Simulation summary

At the DFT (PBEsol) level, InBP$_{2}$ in R3m shows a volume per atom of 17.9 Å3/atom. At the DFT (PBEsol) level, CaAl$_{2}$HfO$_{6}$ in R32 shows a volume per atom of 9.8 Å3/atom. At the DFT (PBEsol) level, KLaHfBiO6 in F-43m shows a volume per atom of 14.8 Å3/atom. At the DFT (PBEsol) level, GeSiCSn in Pmm2 (pressure: 15 GPa) shows a volume per atom of 15.8 Å3/atom. At the DFT (PBEsol) level, stannite-type Cu$_{2}$HgSiTe$_{4}$ (-2.4% equibiaxial strain in (001)) shows a volume per atom of 26.9 Å3/atom. At the PET-OMAD-S (machine-learned potential) level, PbSi$_{2}$C$_{2}$Sn in Imm2 (pressure: 3 GPa) shows a volume per atom of 16.9 Å3/atom. According to DFT (PBE), alpha-Sn in Fd-3m has a volume per atom of 36.8 Å3/atom. Experiment gives Sn (Fd-3m) a volume of 34.19 Å³/atom (diffraction). According to MACE-MPA-0 (machine-learned potential), TaTi$_{3}$Si$_{2}$Ge$_{2}$ in Pmmm (-1.5% equibiaxial strain in (100)) has a volume per atom of 15.6 Å3/atom. At the DFT (PBEsol) level, PdPt3SiGe3 in Pm (-0.5% biaxial strain in the (001) plane) shows a volume per atom of 15.7 Å3/atom. At the DFT (PBE) level, VTaC$_{2}$ in R-3m shows a volume per atom of 10.2 Å3/atom. At the PET-OMAD-S (machine-learned potential) level, Pb$_{3}$SeTe$_{2}$ in P-3m1 shows a volume per atom of 31.7 Å3/atom. At the PET-OMAD-S (machine-learned potential) level, NbOS in Cmmm (pressure: 6 GPa) shows a volume per atom of 14.7 Å3/atom.